When 3R-MoS2 (under uniaxial strain of +0.8% in the [11-20] direction) is calculated with LDA, the V/N is 16.9 Å³/atom. As measured, unstrained MoS2 (R3m) has a volume of 17.61 Å³/atom (diffraction). We ran r2SCAN on Cs2Mn2ZnO4 (C2/c) and found that its maximum site-projected spin moment is 4.380 μB. We ran PET-MAD-S 1.6 (machine-learned potential) on Bi2SbS3 (P-3m1) (at 1 GPa) and found that its V/N is 23.8 Å³/atom. When Al2Ga2BP5 (R3m) (under uniaxial strain of -4.5% in the [11-20] direction) is calculated with GFN1-xTB (tight binding), the V/N is 19.7 Å³/atom. When Ni2GeSi (P21/m) (+2.4% uniaxial strain along [100]) is calculated with LDA, the computed bandgap energy is 0.00 eV. When rock-salt VN is calculated with PBEsol, the near-Fermi-level density of states (DOS, window half-width ≈ 0.2 eV) is 0.818 states/eV per atom and the avg. Fermi velocity v_F is 4.547 10⁵ m/s. When CdZn5S5Se (P3m1) (-2% biaxial strain in the (11-20) plane) is calculated with PBE, the strain energy is 6.456 meV per atom and the average of the two in-plane principal stresses (tension taken as positive) is -2.285 GPa. We ran PBE on SnCoBaTe4 (I-4) (remark: doubtful) and found that its near-Fermi-level density of states (DOS, window half-width ≈ 0.2 eV) is 0.112 states/eV per atom and its spin polarization around the Fermi energy is -45.05 %. We ran r2SCAN on Sn2Fe3Mn3 (P4mm) and found that its magnetization M is 1.95 μ_B/atom. We ran PBE on Li2NiFeO4 (I-4m2) and found that its maximum site-projected spin moment is 2.984 μB. When C (R-3) is calculated with PBE, the ΔE vs. the cubic diamond phase is 818.7 meV per atom. When GaB3N2P2 (Cm) (under biaxial strain of +2% in the (001) plane) is calculated with GFN1-xTB (tight binding), the near-Fermi-level density of states (DOS, window half-width ≈ 0.4 eV) is 0.119 states/eV per atom.